Computed values

| Compound | Space group | System | Functional | Remark | Maximum zone-center phonon frequency (no LO-TO splitting) [1/cm] | observed |
|---|---|---|---|---|---|---|
| Sr3SbBr3 | Pm-3m | - | SG4 | without LO-TO splitting | 163 | - |
| orthorhombic MoB | - | - | r2SCAN | without LO-TO splitting | 696 | - |
| cubic HfFe5 | F-43m | P = 7.5 GPa | HSE06 | without LO-TO splitting | 419 | - |
| tetragonal CaCrMnP2 | I-4m2 | (100)-plane biaxial strain: -1.5% | r2SCAN | doubtful; without LO-TO splitting | 392 | - |
| monoclinic Hg2Te2Se3S | Cm | (001)-plane biaxial strain: +0.75% | r2SCAN+D3(BJ) | without LO-TO splitting | 306 | - |
| orthorhombic Ca3SnF2 | Cmcm | - | WC | without LO-TO splitting | 402 | - |
| luzonite-type In0.25Ga0.75P | P-43m | - | PBEsol | without LO-TO splitting | 357 | - |
| K2LiTlCl6 | Fm-3m | - | PBEsol | without LO-TO splitting | 283 | - |
| La2Co2PbSi | P4mm | on the lattice of La2Co2GeSi | PBEsol | without LO-TO splitting | 383 | - |
| cubic VMnAl2 | F-43m | - | HISS | without LO-TO splitting | 445 | - |
| trigonal SrRu2O6 | P-31m | (0001)-plane biaxial strain: -4.5% | r2SCAN | without LO-TO splitting | 647 | unstrained SrRu2O6 (layered hexagonal, Ru honeycomb, P-31m): highest zone-centre phonon = 632.5 cm⁻¹ (powder, 300 K, polarized Raman) |
| Mg5Ti3 | I4/mmm | - | PBEsol | without LO-TO splitting | 307 | - |
| cubic Rh7Ga | Fm-3m | +2.4% [001] uniaxial strain, lateral dimensions fixed | HSE06 | without LO-TO splitting | 249 | - |
| rhombohedral In4GaP3As2 | R3m | +1.5% [11-20] uniaxial strain | PBEsol | without LO-TO splitting | 324 | - |
| In2S3 | R-3c | -1% biaxial strain in the (11-20) plane | HSE06 | without LO-TO splitting | 350 | unstrained In2S3 (beta, I41/amd): highest zone-centre phonon = 368 cm⁻¹ (300 K, Raman) |
| orthorhombic TiMoSi2 | Pmm2 | - | PBEsol | without LO-TO splitting | 435 | - |
| tetragonal ordered CdS0.2Te0.8 | I-4 | - | r2SCAN | without LO-TO splitting | 252 | - |
| monoclinic GeSiCSn | Cc | P = 5 GPa | PBEsol | without LO-TO splitting | 791 | - |
| ZnS | P3m1 | +1.8% shear strain between [0001] and [1-100] | r2SCAN | without LO-TO splitting | 342 | unstrained ZnS (F-43m): highest zone-centre phonon = 277 cm⁻¹ (Raman scattering at room temperature) |
| β1-Ni3Si | - | applied [110]–[001] shear of +6.75% | HSE06 | without LO-TO splitting | 357 | - |
| monoclinic LiLu2RuO6 | P21/c | -0.8% [010] uniaxial strain | HSE06 | without LO-TO splitting | 717 | - |
| tetragonal BaCuAlSi2 | I-4m2 | +0.8% [001] uniaxial strain | PBEsol | without LO-TO splitting | 353 | - |
| rhombohedral Cs2K2ZnP2 | R-3m | - | PBEsol | without LO-TO splitting | 410 | - |
| hexagonal Hf2S | P63/mmc | (0001)-plane biaxial strain: -1.5% | PBEsol | without LO-TO splitting | 327 | - |